Calculated properties

PbSiCSn [R3m] | PET-OMat-S (machine-learned potential) (remark: without LO-TO splitting) | highest zone-center phonon: 758 cm-1
Ca2ZnAl [Cmcm] | PET-OMAD-S (machine-learned potential) (remark: without LO-TO splitting) | highest zone-center phonon: 302 cm-1
KLiBe2As2 [P-3m1] | PET-MAD-S 1.6 (machine-learned potential) (remark: without LO-TO splitting) | highest zone-center phonon: 577 cm-1
AuCaBi [F-43m] | HSE (remark: without LO-TO splitting) | highest zone-center phonon: 175 cm-1
niobium monoarsenide [I4_1md], +1.2% biaxial strain in the (100) plane | GGA-PBEsol (remark: without LO-TO splitting) | highest zone-center phonon: 267 cm-1 [experimental value: unstrained NbAs (body-centred tetragonal, non-centrosymmetric (C4v), I41md): highest zone-centre phonon = 275 cm⁻¹ (single crystal, 300 K, Raman spectroscopy)]
InSnSb [P3m1], +0.75% uniaxial strain along [0001] | HSE (remark: without LO-TO splitting) | highest zone-center phonon: 128 cm-1
GeSbSe3 [R-3], -0.5% uniaxial strain along [1-100] | r2SCAN+D3(BJ) (remark: without LO-TO splitting) | highest zone-center phonon: 322 cm-1
chalcopyrite cadmium germanium diarsenide | SevenNet-0 (machine-learned potential) (remark: without LO-TO splitting) | highest zone-center phonon: 225 cm-1 [experimental value: highest zone-centre phonon = 274 cm⁻¹ (at room temperature, by Raman scattering, on a slice of an ingot)]